formula, symmetry, theory, formation energy [eV atom⁻¹], experiment
Ca2ScTaO6, I4/m, MACE-MPA-0 (machine-learned potential), -3.33, -
ZnBa₂SeO₆, Fm3̄m, r²SCAN, -1.98, -
Ni2CuAl, Fm-3m, MS-B86bl, -0.38, "Ni2CuAl (alloy, Pm-3m): formation enthalpy = -155.6 kJ/mol (high-temperature direct reaction calorimetry)"
AlCuIr₂, P4/mmm, GGA-PBEsol, -0.35, -
PtTa, R3̄m, GGA-PBEsol, -0.37, -
Mg₂SrP₂, I4/mmm, GGA-PBEsol, -0.85, -
IrLaCa, I4mm, r²SCAN, -0.46, -
Cd2Mg5S7, R3m, GGA-PBEsol, -1.20, -